| compound | space group | system | functional | remark | result | lab value |
|---|---|---|---|---|---|---|
| LaMn2Si2 | I4/mmm | (101) surface, 7.4 Å film | PET-OMat-S (machine-learned potential) | - | surface energy γ 1.5 J m⁻² | - |
| beta-AgI | P63mc | Zn substituting for Ag, 5.56% Zn | DFT (PBEsol) | doubtful: the moment doesn't fit the electron count, so bands are partly filled on this k-mesh | total magnetization of the cell 0.748 μB; largest atomic spin magnetic moment 0.203 μB | - |
| Ni2MnIn | Fm-3m | - | AM05 | - | magnetic moment per atom 1.1 μB per atom | saturation moment per atom = 1.1 μB (powder, ground-state spontaneous magnetisation) |
| rutile VO2 | P42/mnm | (100) surface, 6.8 Å film | DFT (PBEsol) | - | workfunction 5.7 eV | VO2 (P21/c): work function = 4.81 eV |
| Fe6AlInC2 | Fm-3m | - | SevenNet-l3i5 (machine-learned potential) | - | bulk modulus B_0 237 GPa | - |
| rhombohedral In2CTe | R3m, No. 160 | - | PET-OMAD-S+D3(BJ) (machine-learned potential) | - | C44 5.65 GPa; Voigt-Reuss-Hill Poisson ratio ν_VRH 0.361; polycrystalline longitudinal sound velocity 3.646 km/s; transverse sound velocity v_t of the polycrystalline aggregate 1.702 km/s; Debye temperature derived from elastic moduli 199.3 K | - |
| trigonal GaAlNP | P3m1, No. 156 | - | SevenNet-l3i5 (machine-learned potential) | - | formation energy from the elements -0.5 eV/atom | - |
| monoclinic HfTaS2Te2 | P2/m, No. 10 | 2D slab, layer number N = 1 | DFT-LDA | - | density of states within about 0.2 eV of the Fermi energy 0.520 states/eV per atom | - |
| cubic Al3Ag intermetallic | Pm-3m, No. 221 | V_Ag^0 center, supercell of 32 atoms, under aluminum-rich conditions | DFT (PBE) | - | ΔE_f 0.6 eV | - |
| CeRuPO | P4/nmm | (100) surface, 7.9 Å film | DFT (PBEsol) | doubtful | density of states within about 0.2 eV of the Fermi energy 1.340 states/eV per atom | - |
| tetragonal Ti2Pt2SiGe | P-4m2, No. 115 | Cu_Pt center, sublattice concentration 1/8 | r²SCAN+rVV10 | doubtful: it includes the strain energy of another functional's geometry | substitutional energy 2.8 eV | - |
| trigonal Zr2S3Se | P3m1, No. 156 | V_S^0 center (site 2 of 3), 24-atom simulation cell | PBE+D3(BJ) | - | mean outward displacement of first-shell atoms from the defect site 0.210 Å; maximum atomic displacement in the host lattice 0.604 Å | - |
| hexagonal nickel nitride (Ni3N) | P6322, No. 182 | V_N^0 center, supercell of 24 atoms, under nickel-rich conditions | DFT (PBEsol) | - | ΔE_f 0.7 eV | - |
| hexagonal WTiSi2 (tungsten titanium silicide) | P-6m2, No. 187 | - | DFT (PBE) | - | average volume per atom 15 A^3/atom | - |
| demicheleite-(Cl) (BiSCl) | Pnma | neutral Bi vacancy, 24-atom cell | DFT-LDA | doubtful | total magnetization of the cell 0.000 μB; largest atomic spin magnetic moment 0.000 μB | - |
| Hf2Ti2NbC2N3 | Imm2 | - | DFT (PBEsol) | - | formation energy from the elements -1.4 eV/atom | - |
| ruthenium metal (Ru) | - | (111)-cut slab, thickness of about 11 Å, with substitution of the outermost Ru by Cu | DFT (PBE) | - | density of states within about 0.2 eV of the Fermi energy 0.938 states/eV per atom | - |
| trigonal Hg2SeTe | P3m1, No. 156 | (11-20) surface, 8.9 Å thick | PET-MAD-S 1.6 (machine-learned potential) | - | surface energy γ 0.1 J m⁻² | - |
| PbGeCSi | P3m1 | - | DFT (PBE) | - | density of states within about 0.4 eV of the Fermi energy 0.166 states/eV per atom | - |
| cubic silicon (Si) | Ia-3, No. 206 | (110) surface, film thickness: 4.7 Å, termination: H | rSCAN | - | CBM depth below vacuum 2.9 eV | - |
| monoclinic HfTi2N3 (hafnium titanium nitride) | P2/m, No. 10 | V_N^0 center (site 2 of 4), 24-atom simulation cell | DFT (PBE) | - | mean outward displacement of first-shell atoms from the defect site 0.024 Å; maximum atomic displacement in the host lattice 0.058 Å | - |
| triclinic scandium tantalate (ScTaO4) | P-1, No. 2 | (010) surface, 5.1 Å thick | HSE06 hybrid DFT | - | ionization energy 4.8 eV | - |
| rhombohedral AgBiAsI | R3m, No. 160 | (11-20) surface, 10.4 Å thick | DFT (PBE) | doubtful: the cells may differ in a second way, such as a distortion that only some of them made, so their differences needn't come from the stated change | theoretical smallest direct gap 0.961 eV | - |
| tetragonal K2WBr2Cl4 | I4/mmm, No. 139 | - | DFT (PBE) | - | average volume per atom 29 A^3/atom | - |
| tetragonal BaIn4Si3 (barium indium silicide) | P4/mmm, No. 123 | - | DFT (PBE) | - | unit cell dimension a 4.766 Å; unit-cell parameter c 9.295 Å | - |
| rock-salt magnesia | - | (001) surface, 4.3 Å thick | PBE+D4 | doubtful: it includes the strain energy of another functional's geometry | surface energy γ 1.1 J m⁻² | surface energy = 1.15 J/m² (rock-salt, (001) face) |
| VSi | Amm2 | (010) surface, 7.5 Å film | DFT (PBE) | - | density of states within about 0.2 eV of the Fermi energy 0.704 states/eV per atom | - |
| tetragonal AuCuAl4 intermetallic | I422, No. 97 | (100) surface, 12.3 Å thick | DFT (PBE) | - | workfunction 4.4 eV | - |
| tetragonal K2AlInTe4 (potassium aluminum indium telluride) | I-42m, No. 121 | - | r2SCAN meta-GGA | - | maximum zone-centre vibrational frequency of the computational cell 303.8 cm-1; energy relative to the composition-weighted average of KInTe2 and KAlTe2 in their I4/mcm forms 2.937 meV/atom | - |
| B1 calcium sulphide | - | - | PET-MAD-S 1.6+D3(BJ) (machine-learned potential) | - | polycrystalline longitudinal sound velocity 6.741 km/s; transverse sound velocity v_t of the polycrystalline aggregate 4.032 km/s; Debye temperature derived from elastic moduli 468.5 K | - |
| orthorhombic LuCu4Al8 intermetallic | Immm, No. 71 | V_Al^0 center (14-fold site), supercell size: 26 atoms, reference: pure elements | r2SCAN meta-GGA | doubtful: it includes the strain energy of another functional's geometry | ΔE_f 0.9 eV | - |
| Hf2ZrS2Se4 | Cm | sheet, 2 layers | DFT-LDA | - | ionization energy 5.9 eV | - |